Simulation summary

compound; space group; system; theory; volume [Å³/atom]; experiment
Si5C7; No. 38; -; rev-vdW-DF2; 13; -
AgCuMn2Sb2; No. 115; (001) in-plane biaxial strain of +1.5%; MACE-MPA-0 (machine-learned potential); 19; -
scandium orthoaluminate (ScAlO3); No. 8; (100) in-plane biaxial strain of +1%; DFT-PBE; 12; unstrained ScAlO3 (Pnma): volume 9.30 Å³/atom (diffraction)
Er2Ni21B6; No. 225; -; DFT-PBE; 10; -